Calculated properties

Compound & Symmetry & Case & Method & Calculated max. energy gap near EF [eV] & Calculated energy separation between the highest filled and lowest empty states [eV] & measured \\
\hline
B7 Mg1 & C2/m, #12 & substitutional Sr on the Mg site (2-fold site), 1 in 8 & DFT (LDA) & 1.361 & 1.361 & undoped B7 Mg1 (Imma): band gap 1.9 eV (single crystal, UV-vis spectroscopy) \\